hcp Al by PET-MAD-S 1.6 (machine-learned potential) → elastic constant C44 17.24 GPa, isotropic Poisson ratio (VRH) 0.343, speed of sound (longitudinal, polycrystalline) 6.714 km s⁻¹, polycrystalline shear wave velocity 3.281 km s⁻¹, θD from elastic constants 435.3 K; vs measured: Al (Fm-3m): Poisson's ratio 0.34 (bulk), transverse speed of sound 3.111 km/s (isotropic, derived from tabulated elastic moduli); Al (phase not stated): longitudinal speed of sound 6.42 km/s (rolled, isotropic), Debye temperature 418 K (1 to 20 K, calorimetric)
tetragonal FeCo2Ni2 (space group P4/m), 1/1 SL by AM05+SOC → magnetization M 1.41 μB per atom
monoclinic HfZrInN (space group P2/m), 1/1 SL by MACE-MPA-0 (machine-learned potential) → incompressibility 135 GPa
tetragonal Y2MoO2 (space group I4/mmm) by PBEsol → Voigt–Reuss–Hill shear modulus 35.87 GPa, aggregate Young's modulus Y (VRH) 93.94 GPa, elastic constant C11 134.3 GPa, elastic constant C12 84.42 GPa, elastic constant C13 56.38 GPa, elastic constant C33 98.22 GPa
cubic TiTaWCo (space group F-43m) by r2SCAN → formation energy -0.09 eV atom⁻¹
orthorhombic ordered MgSn0.5Ge0.5O3 (space group Amm2), 2/2 SL by r2SCAN → effective mass of electrons 0.29 m₀
tetragonal W2IrCo (space group P4/mmm) by PET-OMat-S (machine-learned potential) → elastic constant C44 183.0 GPa, maximum zone-centre phonon frequency ω_max of the modelled cell 213.8 1/cm, isotropic Poisson ratio (VRH) 0.294, speed of sound (longitudinal, polycrystalline) 5.133 km s⁻¹, polycrystalline shear wave velocity 2.771 km s⁻¹, θD from elastic constants 380.0 K
tetragonal MnPd4Ni3 (space group I4/mmm) by PBEsol → D(E) averaged from about 0.4 eV below to about 0.4 eV above EF 1.324 states/eV per atom, spin polarisation of the electronic states near the Fermi level -29.17 %, maximum local spin moment 3.641 Bohr magnetons
rhombohedral Sc2SbS (space group R-3m) by PBEsol → D(E) averaged from about 0.4 eV below to about 0.4 eV above EF 0.462 states/eV per atom
monoclinic Ir3NiAu (space group P2/c), 2/2 SL by PBEsol (remark: doubtful) → magnetization M 0.00 μB per atom
triclinic ordered ZrTaPt2Si0.5Ge1.5 (space group P1), 2/2 SL by r2SCAN → formation energy -0.81 eV atom⁻¹
Hf6FeSe2 (space group P-62m) by HSE12 → D(E) averaged from about 0.4 eV below to about 0.4 eV above EF 0.331 states/eV per atom
hexagonal Ti (space group P6/mmm) by r²SCAN+rVV10 → computed Eg 0.00 eV; vs measured: Ti (P63/mmc): band gap 0 eV (a metal, no gap)
hexagonal MgAuB4 (space group P6/mmm), 1/1 SL by r2SCAN → D(E) averaged from about 0.4 eV below to about 0.4 eV above EF 0.255 states/eV per atom
trigonal AgLaPd2Al2 (space group P-3m1) by PBEsol → D(E) averaged from about 0.4 eV below to about 0.4 eV above EF 0.556 states/eV per atom
CuAu-ordered Al0.5Ga0.5N, 1/1 SL by PBEsol → computed Eg 2.80 eV
C54 TiSi2 (space group Fddd) by SOGGA → D(E) averaged from about 0.4 eV below to about 0.4 eV above EF 0.357 states/eV per atom
hexagonal BaAuAs (space group P6_3/mmc) by r2SCAN → spectral reflectance at 589 nm 44.78 %, index of refraction n for 589 nm light 4.203, absorption index k at 589 nm 1.837, index of refraction n for 193 nm light 1.629, absorption index k at 193 nm 1.531
Sc2Se3, atomically thin sheet, bilayer, parallel stacking, Se above subsurface Se by N12-SX → EA 4.55 eV
hexagonal NbTaGa (space group P6_3/mmc) by PBEsol → average volume per atom 16.5 Å3/atom
monoclinic Cs2AuCuSe2 (space group C2/m) by r²SCAN+D4 → effective mass of electrons 0.38 m₀
monoclinic ordered KZr0.5Ti0.5O3 (space group Cm), 1/1 SL by HSE06 → computed Eg 3.85 eV
tetragonal VCuAl (space group P4/nmm) by optB88-vdW → D(E) averaged from about 0.4 eV below to about 0.4 eV above EF 0.582 states/eV per atom
orthorhombic NiRuAl3 (space group Cmmm), 1/1 SL by LDA → D(E) averaged from about 0.4 eV below to about 0.4 eV above EF 0.449 states/eV per atom
orthorhombic Sr2LiCuP2 (space group Pmm2), 1/1 SL by HSE06 → θD from elastic constants 371.1 K
BaSrFe2Co2P4 (space group C222), 1 + 1 superlattice by HSE06 → average volume per atom 16.7 Å3/atom
YPt2Ga2 (space group P4/nmm) by SevenNet-0 (machine-learned potential) → elastic constant C44 10.91 GPa, maximum zone-centre phonon frequency ω_max of the modelled cell 237.0 1/cm, isotropic Poisson ratio (VRH) 0.458
fluorite-type SnO2 by PBEsol → incompressibility 208 GPa; vs measured: SnO2 (P42/mnm): bulk modulus 212.3 GPa (adiabatic)
orthorhombic Ta3Ti3WIr5 (space group Cmm2), 1/1 SL by PBEsol → formation energy -0.59 eV atom⁻¹
tetragonal CdNiSn2N4 (space group I-4), 1/1 SL by PBEsol → average volume per atom 14.2 Å3/atom
orthorhombic YSe2 (space group Immm) by PBEsol → average volume per atom 23.6 Å3/atom
monoclinic ordered Ba0.5Sr0.5O4 (space group P2/m), 2/2 SL by r2SCAN → computed Eg 0.00 eV